Computed values

PET-OMat-S (machine-learned potential) gives HgInAsSe (R3m) a C44 of 17.44 GPa, a ν_VRH of 0.306, a v_L (polycrystal) of 3.283 km s⁻¹, a v_t (polycrystal) of 1.737 km s⁻¹ and an elastic-constant Debye temperature T_D of 185.5 K.

PET-OMat-S (machine-learned potential) gives the Zn-Sc-Pd compound Zn₂ScPd₃ (P4/mmm) a volume per atom of 15.7 Å³/atom.

r²SCAN gives D019 WCo3 (P63/mmc) a D(E) averaged from about 0.2 eV below to about 0.2 eV above E_F of 0.588 states/eV per atom, a spin polarisation of the electronic states near the Fermi level of 18.57 % and a maximum spin magnetic moment on a single atom of 0.737 Bohr magnetons.

SCAN0 gives Ga6TeSe2S3 (P3m1) an onset of the high-absorption region (α ≥ 10/μm) of 4.196 eV, a reflectance R at λ = 589 nm of 20.50 %, a RI at 589 nm of 2.655, an imaginary part of the refractive index at 589 nm of 0.006, a RI at 193 nm of 3.043 and an imaginary part of the refractive index at 193 nm of 2.163.

HSE06 predicts that ZnGaSnBi3 (Imm2) (+2.25% shear strain between [001] and [100]) has a calculated E_gap of 0.00 eV.

r²SCAN predicts that the Pt-Al compound PtAl₅ (P3̄m1) has a D(E) averaged from about 0.2 eV below to about 0.2 eV above E_F of 0.352 states/eV per atom.

HSE06 predicts that W6PtAl (Pm-3) (remark: doubtful: it includes the strain energy of another functional's geometry) has an E_f of -0.04 eV/atom.

AM05 predicts that La₂PdPtGa₄Al₈ (I4/mmm) (remark: doubtful: it includes the strain energy of another functional's geometry) has an E_f of -0.65 eV/atom.

r²SCAN+rVV10 gives CoRh₂Se₂O₂ (Imma) (remark: doubtful: it includes the strain energy of another functional's geometry) an E_f of -0.52 eV/atom.

r²SCAN predicts that the W-Ag compound W₂Ag (Fmmm) has a volume per atom of 16.4 Å³/atom.

PBEsol gives NaAg₂GaCl₆ (sodium silver gallium chloride) (R3) a shear modulus (VRH average) of 8.97 GPa, a Hill-averaged Young's modulus of 24.80 GPa, a C11 of 55.37 GPa, a C12 of 36.86 GPa and a C13 of 25.68 GPa.

HSE06 gives AlIn2Sb3 (Imm2) (+2% uniaxial strain along [100]) a D(E) averaged from about 0.4 eV below to about 0.4 eV above E_F of 0.289 states/eV per atom.

r²SCAN predicts that Ag₃TeSe₄ (C2/m) (C2/m-type order, 42% pairs of dissimilar atoms) has a volume per atom of 22.5 Å³/atom.

PBEsol gives Cr₃IrN (chromium iridium nitride) (Pm3̄m) (remark: without LO-TO splitting) a highest phonon wavenumber at q = 0 (without LO–TO splitting) of 687 1/cm.

HSE06 predicts that Si₄H₈N₂S₂ (C2/c) ((100) in-plane biaxial strain of -3%) has a calculated E_gap of 4.38 eV.

PBEsol gives Ti3Ru2Ir (I4/mmm) (I4/mmm order with 67% unlike pairs) a D(E) averaged from about 0.4 eV below to about 0.4 eV above E_F of 0.904 states/eV per atom and a total energy with respect to the P4/mmm-ordered phase of -7.192 meV atom⁻¹.

GW (G₀W₀@r²SCAN) predicts that SrGe2I6 (C2/m) (-2% biaxial strain in the (001) plane) has a calculated E_gap of 3.39 eV.

r²SCAN gives ordered PbZr₀.₅Ti₀.₅O₃ (Fm3̄m) a m_h* (harmonic average over directions) of 0.479 m₀.

r²SCAN predicts that KIrSe2 (R-3m) has a m_h* (harmonic average over directions) of 0.858 m₀, a shear modulus (VRH average) of 36.05 GPa, a Hill-averaged Young's modulus of 91.00 GPa, a C11 of 152.8 GPa and a C12 of 44.79 GPa.

PET-OMat-S (machine-learned potential) gives VRu₂WN₄ (vanadium ruthenium tungsten nitride) (P3m1) a lowest ω_opt(Γ) (< 0 if imaginary) of -135.8 1/cm.

HSE06 predicts that hexagonal close-packed lutetium (-0.75% uniaxial strain parallel to [112̄0]) (remark: without LO-TO splitting) has a highest phonon wavenumber at q = 0 (without LO–TO splitting) of 123 1/cm.

PBEsol gives LiAgCu₄Ga₂S₈ (Amm2) a D(E) averaged from about 0.4 eV below to about 0.4 eV above E_F of 0.623 states/eV per atom.

HSE06 gives LaCuO3 (R-3c) (-3% uniaxial strain along [0001], other dimensions held) a D(E) averaged from about 0.2 eV below to about 0.2 eV above E_F of 0.156 states/eV per atom.

AM05 predicts that titanium dioxide (P6₂22) (relaxed from P3221) has a volume per atom of 19.8 Å³/atom. Measurements on TiO2 (P42/mnm) find a volume of 10.38 Å³/atom (diffraction).